Within HSE06, hexagonal TiAs (P63/mmc, No. 194) (under an applied pressure of 2.5 GPa) is found to have a volume of 16.6 Å³ per atom.
Within PET-OMat-S (machine-learned potential), rhombohedral BiAlScLiO6 (R3, No. 146) (under uniaxial strain of -3% in the [1-100] direction) is found to have a volume of 11.2 Å³ per atom.
Within LDA, W2MoPt (P4/mmm) is found to have a volume of 15.0 Å³ per atom.
Within PBEsol, Ti3GeN2 (P63/mmc) is found to have a volume of 11.4 Å³ per atom.
Within PBEsol, BaSr3Co2Pd2N2 (Fmmm) (-0.5% biaxial strain in the (010) plane) is found to have a volume of 20.0 Å³ per atom.
trigonal Zn2LuSrSi2 (P-3m1, No. 164) was studied in MACE-MPA-0 (machine-learned potential), where its volume equals 21.1 Å³ per atom.
tetragonal CdRbPO4 (I-4, No. 82) was studied in PBEsol, where its volume equals 18.8 Å³ per atom.
When Pb3O4 (Pbam) is measured, the volume is 18.12 Å³/atom (5 K, diffraction). monoclinic Pb3O4 (P21/c, No. 14) was studied in vdW-DF3-opt1, where its volume equals 18.4 Å³ per atom.
tetragonal Al3Co4Si (P4/mmm, No. 123) was studied in HSE06 (remark: doubtful), where its volume equals 11.1 Å³ per atom.
Within HSE06, KBrF2 (C2/m) is found to have a volume of 24.5 Å³ per atom.
Within r2SCAN, rhombohedral InVO2 (R-3m, No. 166) (remark: doubtful: the cells may be in different spin or electronic states, so their differences needn't come from the stated change) is found to have a volume of 13.0 Å³ per atom.
orthorhombic ordered Sc0.25Al0.75N (Amm2, No. 38) ((010)-plane biaxial strain: +2%) was studied in r2SCAN, where its volume equals 11.7 Å³ per atom.
Within r2SCAN, Al3As2Sb (I-4m2) (+2.25% biaxial strain in the (110) plane) is found to have a volume of 25.5 Å³ per atom.
Within r2SCAN+rVV10, tetragonal CuRh2Ge (P4/mmm, No. 123) is found to have a volume of 13.0 Å³ per atom.
BaSrZnCd3Al2Si2 (P1) was studied in PET-OMAD-S (machine-learned potential), where its volume equals 22.3 Å³ per atom.
Within PBEsol, tetragonal InVZr2 (P4/mmm, No. 123) is found to have a volume of 19.6 Å³ per atom.
rhombohedral ZnNiAgLa (R3m, No. 160) was studied in vdW-DF3-opt1, where its volume equals 19.7 Å³ per atom.
Within r2SCAN+SOC, hexagonal Cu2TaAg (P-6m2, No. 187) is found to have a volume of 15.0 Å³ per atom.
Within PBEsol, monoclinic Y6Ge3Se2S (C2/m, No. 12) ((001)-plane biaxial strain: -0.75%) is found to have a volume of 23.3 Å³ per atom.
monoclinic YInSc2N4 (P2/m, No. 10) was studied in PET-OMat-S (machine-learned potential), where its volume equals 12.7 Å³ per atom.
D0a Cu3Ti (under uniaxial strain of -1% in the [010] direction) was studied in r2SCAN+D3(BJ)-ATM, where its volume equals 12.4 Å³ per atom.
Within r2SCAN+rVV10, cubic Mn4NiCo3 (Im-3m, No. 229) is found to have a volume of 11.6 Å³ per atom.
monoclinic Pt3TeS5 (Cm, No. 8) was studied in rVV10, where its volume equals 20.7 Å³ per atom.
monoclinic ordered WSe1.25S0.25Te0.5 (Cm, No. 8) was studied in r2SCAN+rVV10, where its volume equals 21.7 Å³ per atom.
Within HSE06, monoclinic ordered In0.5Ga0.5As0.5P0.5 (Cc, No. 9) is found to have a volume of 24.2 Å³ per atom.
HfTiSe2Te2 (Pm) was studied in rVV10, where its volume equals 27.0 Å³ per atom.
rhombohedral Al3B2As4Sb (R3m, No. 160) was studied in PBEsol, where its volume equals 20.1 Å³ per atom.
Within HSE12s, NbMoIr2Al4 (P-4m2) is found to have a volume of 15.1 Å³ per atom.
Within r2SCAN, CoRh3Sn8 (P422) is found to have a volume of 19.3 Å³ per atom.
Within r2SCAN, VMo2AlC2 (P63/mmc) is found to have a volume of 11.8 Å³ per atom.
As measured, PtTi3 (Pm-3n) has a volume of 15.91 Å³/atom (diffraction). Cr3Si-type PtTi3 was studied in EAM (force field), where its volume equals 17.2 Å³ per atom.
Within PBEsol, Sc2SbSe (P-6m2) is found to have a volume of 22.5 Å³ per atom.